Simulation summary

ScMoO4F [C2/m] by GGA-PBEsol (remark: without LO-TO splitting) → highest phonon wavenumber at q = 0 (without LO–TO splitting) 981 1/cm
BaPt2P3 [P21/c] by r²SCAN (remark: doubtful: it includes the strain energy of another functional's geometry) → formation energy -1.04 eV atom⁻¹
NaOsO3 [Pnma], (100) surface, 10.7 Å film by HSE → calculated band gap 0.00 eV; vs measured: bulk NaOsO3 (Pnma): band gap = 0.1 eV (extrapolated to 0 K, by optical conductivity)
A15 Nb3Sn [Pm-3n], Sb substituting for Sn, 1 in 8 by GGA-PBEsol → substitution energy E_sub -0.47 eV
Rb2AuCuTe2, film, in (100) orientation,, film thickness ~8 Å, plane indexed on the ordered lattice, Cs replacing the outermost Rb atoms by GGA-PBEsol → spectral absorptance of the suspended film at a wavelength of 193 nm 11.77 %
Nb4VMn5 [P4/mmm, tetragonal], (101) facet, 8.8 Å thick by r2SCAN+rVV10 → calculated band gap 0.00 eV
In2PAs [Pca21] by PET-OMAD-S (machine-learned potential) → modulus of rigidity (Hill average) 30.63 GPa, Hill Young's modulus EH 78.03 GPa, Poisson's ratio (Voigt–Reuss–Hill average) 0.274, Vickers hardness predicted by an empirical model 4.625 GPa, vL (polycrystal) 4.145 km s⁻¹, transverse acoustic velocity vT in polycrystalline form 2.313 km s⁻¹
CaLa2Ir [R-3m] by GGA-PBEsol → volume 35.8 Å³/atom
Ba2NiF6 [P-3m1, trigonal] by GGA-PBEsol (remark: doubtful) → average electron effective mass 4.55 m_e
Hf3Zr2S6Te4 [P1], neutral Te vacancy (site 3 of 4), 30-atom cell, from the pure elements by r²SCAN (remark: doubtful: it includes the strain energy of another functional's geometry) → energy of formation 2.77 eV
Ca2Pd3Ga [R-3m, rhombohedral], tantalum atom occupying a calcium lattice site, doped with 6.25% tantalum by r2SCAN+SOC → density of electronic states g(E) within roughly 0.4 eV on either side of the Fermi level 0.437 states/eV per atom
HfTiMoCu [P4mm, tetragonal], neutral molybdenum on the hafnium site, 32-atom supercell, elemental reference states by HSE (remark: doubtful: it includes the strain energy of another functional's geometry) → energy of formation 0.68 eV
CsCuBr3 [I4/mmm, tetragonal], neutral vacancy on the copper sublattice (4-fold site), 30-atom supercell, elemental reference states by r2SCAN+D4 (remark: doubtful: it includes the strain energy of another functional's geometry) → energy of formation 1.66 eV
Sr3NiPbO6 [R-3c] by HSE → lattice parameter a 9.703 Å, unit cell dimension c 11.32 Å
Nb6VPt [I4/mmm, tetragonal], (100) facet, 6.8 Å thick by r2SCAN+SOC → density of electronic states g(E) within roughly 0.2 eV on either side of the Fermi level 1.125 states/eV per atom
RbNbCl6 [R-3, rhombohedral], (11-20) facet, 4.7 Å thick by HSE → average nearest-neighbor distance ⟨dNN⟩ 2.491 Å, slab thickness d between the centres of the outermost atoms 3.371 Å, shortest interatomic distance 2.347 Å
TiCrAlC [P-6m2] by MACE-MPA-0 (machine-learned potential) → B0 158 GPa
MnVSn2Se8 [P-1, triclinic] by r2SCAN+rVV10 (remark: not the ground state) → volume 23.5 Å³/atom
BaMg2AgZn [I4mm, tetragonal] by r2SCAN+SOC → density of electronic states g(E) within roughly 0.2 eV on either side of the Fermi level 0.671 states/eV per atom
MnPt8 [I4/mmm, tetragonal], neutral manganese on the platinum site (next to 1 Mn and 11 Pt), 27 atoms/cell by BEEF-vdW → density of electronic states g(E) within roughly 0.4 eV on either side of the Fermi level 1.090 states/eV per atom, spin polarization near the Fermi level 24.69 %, maximum spin magnetic moment on a single atom 3.791 μB
V5Ga2Si [Fmmm, orthorhombic], neutral vacancy on the gallium sublattice, 32 atoms/cell by LDA → density of electronic states g(E) within roughly 0.4 eV on either side of the Fermi level 0.724 states/eV per atom
Fe6Co [R-3, rhombohedral] by EAM (force field) → volume 11.6 Å³/atom
FeVO4 [Imma, orthorhombic], fluorine atom occupying an oxygen lattice site (next to 1 V), sublattice concentration 1/16 by r2SCAN+rVV10 → total spin moment per cell 1 μB, maximum spin magnetic moment on a single atom 3.970 μB
RhTeBr [C2/m, monoclinic], free-standing 2D crystal, 2-layer by HSE06+D3 → average nearest-neighbor distance ⟨dNN⟩ 2.584 Å, separation of the outermost nuclei along the surface normal 8.997 Å, mean interlayer d-spacing 6.075 Å